MACE-MPA-0 (machine-learned potential) run on rhombohedral CdPb4STe4 (R-3m), under uniaxial strain of +3% in the [1-100] direction finished: average volume per atom = 32.7 Å3/atom
HSE06 run on orthorhombic Al4GeHfO10 (Amm2), 5 GPa finished: average volume per atom = 10.2 Å3/atom
optB88-vdW run on monoclinic rubidium calcium thorium oxide Rb2CaThO4 (P2/m) finished: average volume per atom = 18.4 Å3/atom
PBEsol run on trigonal InB3P3Sb (P3m1) finished: average volume per atom = 15.9 Å3/atom
HSE06+D3(BJ) run on rhombohedral In3BiS2Te4 (R3m) finished: average volume per atom = 27.4 Å3/atom
HSE06 run on Mn4Pd4Ge (I4/mmm) (remark: not the ground state) finished: average volume per atom = 15.5 Å3/atom
PET-MAD-S 1.6+D3(BJ) (machine-learned potential) run on FrKCl2 (R-3m) finished: average volume per atom = 37.3 Å3/atom
PET-OMat-S+D3(BJ) (machine-learned potential) run on trigonal Sn3Hf2S4Se6 (P3m1) finished: average volume per atom = 24.0 Å3/atom
r²SCAN run on LuTe (P4/nmm) finished: average volume per atom = 27.3 Å3/atom [experimental value: LuTe (Fm-3m): volume 26.48 Å³/atom (diffraction)]
PBEsol run on ZrGeO4 (I41/a), +3% biaxial strain in the (001) plane finished: average volume per atom = 10.8 Å3/atom [experimental value: unstrained ZrGeO4 (I41/a): volume 10.41 Å³/atom (diffraction)]
OFR2 run on tetragonal magnesium cadmium zinc selenide Mg2CdZnSe4 (P-4m2) finished: average volume per atom = 25.5 Å3/atom
MS2 run on Zr4C3O (Pm-3m) finished: average volume per atom = 12.7 Å3/atom